DFT results

Measurements on BaPbO3 (C2/m) find a volume of 15.47 Å³/atom (diffraction). Within DFT (r2SCAN), cubic barium metaplumbate is found to have a volume of 15.9 Å³/atom.